Task: estimate the HSE06 result for beta-silicon nitride.
Answer: formation energy from the elements -1.2 eV per atom
Measurements on it find a formation enthalpy of -828 kJ/mol (powder, 298.15 K, fluorine combustion calorimetry).

Task: estimate the ensemble Monte Carlo (on r2SCAN's valleys corrected by HSE06) result for ordered Mg0.5Zn0.5O (Pna21, No. 33) (bands: hse06, direction: fastest, kelvin: 300, field: 300, length: 50) (remark: still rising where the simulation ends).
Answer: maximum electron drift velocity 2.55 10⁷ cm/s